DFT results

According to r2SCAN+D3(BJ), AgNO<sub>2</sub> (silver(I) nitrite) (space group Imm2, no. 44) (-1.2% uniaxial strain along [100]) (remark: doubtful) has a smallest first-neighbour distance of oxygen of 1.251 angstrom and a longest O bond length in the first coordination shell of 1.251 angstrom.
According to vdW-DF2, In (indium metal) (space group Cmme, no. 67) (at 1 GPa) has a DOS within ~0.4 eV of E<sub>F</sub> of 0.602 states/eV per atom and a H − H(Pm-3m) of -48.47 meV/atom.
According to GFN1-xTB (tight binding), Ga<sub>2</sub>AlPAs<sub>2</sub> (space group Imm2, no. 44) (-1.2% uniaxial strain along [001]) has a ΔE vs. the undeformed cell of 0.613 meV/atom and a stress along the uniaxial loading direction (positive for tension) of -0.716 GPa.
According to DFT-LDA, CsPbBr2I (space group P4/mmm) (-1.6% uniaxial strain along [110]) has a calculated lowest direct band-gap energy E<sub>dir</sub> of 1.151 eV.
According to DFT (PBE), LiF (space group Fm-3m) has a volume per atom of 8.5 Å³/atom. Experimentally, LiF (Fm-3m) has a volume of 8.17 Å³/atom (diffraction).
At the r2SCAN+rVV10 level, HfZrMn<sub>4</sub> (space group P6<sub>3</sub>mc, no. 186) (spins ferromagnetic) (remark: doubtful: it includes the strain energy of another functional's geometry) shows a formation energy per atom of -0.02 eV atom⁻¹.
According to PBEsol+D3(BJ), Sb2SSeI2 (space group Pmn21) (-1% biaxial strain in the (001) plane) has a m<sub>h</sub>* (harmonic average over directions) of 0.984 m_0.
At the DFT (PBE) level, NaYO<sub>2</sub> (sodium yttrium oxide) (space group R-3m, no. 166) shows a lowest Γ-point phonon frequency excluding acoustic modes (imaginary reported as negative) of 122.2 cm^-1, a direction-averaged optical dielectric constant of 3.576, a direction-averaged n(0) of 1.891 and a signed birefringence (n<sub>ε</sub> − n<sub>ω</sub>) of -0.213.
According to MEAM (force field), CoPd (space group P-6m2, no. 187) (+2.4% uniaxial strain along [11-20], other dimensions held) has a ΔE vs. the undeformed cell of 7.301 meV/atom and a stress along the uniaxial loading direction (positive for tension) of 7.119 GPa.
At the DFT (PBE) level, LiAg (space group P3m1, no. 156) shows a volume per atom of 17.6 Å³/atom. Measurements on LiAg (Pm-3m) find a volume of 15.90 Å³/atom (diffraction).
According to WC, PbVN<sub>2</sub> (space group R-3m, no. 166) has a mean carrier speed at the Fermi energy of 4.530 10⁵ m/s.
At the DFT (r2SCAN) level, Li6ZnS4 (space group P63mc) shows a calculated lowest direct band-gap energy E<sub>dir</sub> of 3.512 eV.